Calculated properties

When InNb3 [Pm-3n, No. 223] (biaxial ε∥ = -1%, (001) plane) is calculated with r2SCAN, the volumetric mass density is 8.827 g cm⁻³, the mean NN distance is 2.699 Å, the shortest In nearest-neighbour distance is 2.947 Å, the maximum distance from In to its first-shell neighbors is 2.976 Å and the (001) out-of-plane strain is 1.055 %.
When X2-O5SiY2 [C2/c, No. 15] (+2% biaxial strain parallel to (001), zero out-of-plane strain) is calculated with r2SCAN, the mean NN distance is 1.859 Å, the shortest Y nearest-neighbour distance is 2.223 Å and the maximum distance from Y to its first-shell neighbors is 2.660 Å.
When CoI3 [C2/m] (+0.8% uniaxial strain along [010]) is calculated with r²SCAN+rVV10, the maximum distance from I to its first-shell neighbors is 2.605 Å and the mean transverse normal strain is -0.208 %.
We ran LDA (VWN) on H6NiRb3 [Fm-3m, No. 225] and found that its near-Fermi-level density of states (DOS, window half-width ≈ 0.2 eV) is 0.306 states/eV per atom.
When a sheet of AlB3N2P2 is calculated with HSE06, the calculated energy band gap is 2.72 eV.
We ran HSE06 on TiRuNi3Al3 [Amm2] and found that its near-Fermi-level density of states (DOS, window half-width ≈ 0.2 eV) is 0.359 states/eV per atom.
When NaLiSn4Cl10 [I422] is calculated with r2SCAN, the length of lattice vector a is 7.892 Å, the unit-cell parameter c is 13.52 Å, the volumetric mass density is 3.388 g cm⁻³, the mean NN distance is 2.668 Å, the shortest Li nearest-neighbour distance is 3.048 Å and the maximum distance from Li to its first-shell neighbors is 3.048 Å.
When Co2Ge3V3W [Amm2, No. 38] is calculated with HLE17, the near-Fermi-level density of states (DOS, window half-width ≈ 0.2 eV) is 0.902 states/eV per atom.
When AgLa2Pd2 [Cmmm, No. 65] (biaxial ε∥ = -3%, (001) plane) is calculated with SCAN, the calculated energy band gap is 0.00 eV.
We ran rMS-RPBEl on Cr3Si-type GeV3 (shear strain of +1.8% between the [110] and [001] directions) and found that its near-Fermi-level density of states (DOS, window half-width ≈ 0.2 eV) is 1.446 states/eV per atom.
We ran GFN1-xTB (tight binding) on CoNi3Si4 [Pmc21, No. 26] (remark: doubtful: it relaxed to a cell whose proportions differ from the given one's by over 8%) and found that its average volume per atom is 13.3 Å³ per atom.
When C14H10N4Se4 [P-1, No. 2] is calculated with r2SCAN (remark: doubtful: it includes the strain energy of another functional's geometry), the formation energy from the elements is 0.13 eV/atom.
When Ni3Ru5 [Im-3m, No. 229] is calculated with HISS, the near-Fermi-level density of states (DOS, window half-width ≈ 0.2 eV) is 0.397 states/eV per atom, the degree of spin polarisation around EF is 34.65 % and the highest spin moment of any atom is 1.810 μ_B.
When Br2CuFeI2 [P1, No. 1] (biaxial ε∥ = +1%, (010) plane) is calculated with PET-OMat-S (machine-learned potential), the average volume per atom is 36.5 Å³ per atom.
When AsClTe [P3m1, No. 156] is calculated with r²SCAN-L, the calculated energy band gap is 1.37 eV.
We ran r2SCAN on OSr [P63/mmc, No. 194] (biaxial ε∥ = -2%, (11-20) plane) (remark: doubtful) and found that its electron effective mass is 0.72 m_e. In the lab, unstrained OSr (Fm-3m) shows an electron mass of 0.77 m_e (polaron, Hall mobility).
When AlPbY4Zn4 [P4/m, No. 83] (biaxial ε∥ = -0.8%, (100) plane) is calculated with PET-MAD-S 1.6 (machine-learned potential), the strain energy per atom is 1.045 meV atom⁻¹ and the mean in-plane stress σ∥ (positive = tensile) is -1.019 GPa.
When Al2Ir [Fm-3m, No. 225] (under uniaxial strain of +2% in the [111] direction) is calculated with r²SCAN-L, the calculated energy band gap is 0.00 eV.
We ran r2SCAN on Cu2HfP2 [P-3m1, No. 164] (-1.5% biaxial strain parallel to (0001), zero out-of-plane strain) and found that its mean NN distance is 2.344 Å, its shortest P nearest-neighbour distance is 2.272 Å and its maximum distance from P to its first-shell neighbors is 2.632 Å.
We ran r2SCAN on Al4TeSe5 [C2] and found that its formation energy from the elements is -0.81 eV/atom.
We ran PBEsol on NaPoRb [P4/nmm, No. 129] and found that its average volume per atom is 38.8 Å³ per atom.
We ran PBEsol+SOC on L10 CoPt [P4/mmm] (spins parallel) and found that its magnetic moment per atom is 1.07 μB per atom. Experiment gives CoPt (P4/mmm) a net moment of 1.2 μB/atom.
When Ru3Pt2NiAl2 [P4/mmm] (+1.8% shear strain between [001] and [110]) is calculated with LDA, the near-Fermi-level density of states (DOS, window half-width ≈ 0.2 eV) is 0.956 states/eV per atom.
We ran PBEsol on GaHf2Ni4Zn [P-3m1, No. 164] (under uniaxial strain of -0.8% in the [1-100] direction) and found that its 589 nm reflectivity is 47.79 %, its index of refraction n for 589 nm light is 2.704, its optical constant k at λ = 589 nm is 2.645, its index of refraction n for 193 nm light is 1.369 and its optical constant k at λ = 193 nm is 2.264.
When Na3BrI2 [Imm2] is calculated with B3PW91, the calculated energy band gap is 5.16 eV.
When MoNZr2 [Immm, No. 71] is calculated with PBEsol+DMFT, the largest paramagnetic-state d-shell local moment at long times is 0.172 μ_B, the maximum equal-time d-shell moment is 1.789 μ_B and the effective mass enhancement is 1.088.
When Cu3Fe [I4/mmm, No. 139] is calculated with r²SCAN+rVV10, the near-Fermi-level density of states (DOS, window half-width ≈ 0.2 eV) is 0.507 states/eV per atom, the average vF is 4.743 10⁵ m/s, the degree of spin polarisation around EF is -46.54 % and the highest spin moment of any atom is 3.116 μ_B.
When CsBe4As3 [P4/mmm] (+3% uniaxial strain along [001]) is calculated with PBEsol, the average volume per atom is 18.7 Å³ per atom.
We ran EAM (force field) on Al6Co6Ti [Immm, No. 71] and found that its average volume per atom is 14.6 Å³ per atom.
When AlMnNi2 [P4/mmm, No. 123] is calculated with EV93, the near-Fermi-level density of states (DOS, window half-width ≈ 0.2 eV) is 0.398 states/eV per atom, the average vF is 4.655 10⁵ m/s, the degree of spin polarisation around EF is -24.19 % and the highest spin moment of any atom is 3.383 μ_B.
When Co4Nb8Sb3Sn [Cm, No. 8] (biaxial ε∥ = -1.2%, (100) plane) is calculated with MACE-MPA-0 (machine-learned potential), the average volume per atom is 17.3 Å³ per atom.
We ran HSE12s on C6Si3Ta2W [P3m1, No. 156] and found that its calculated energy band gap is 0.00 eV.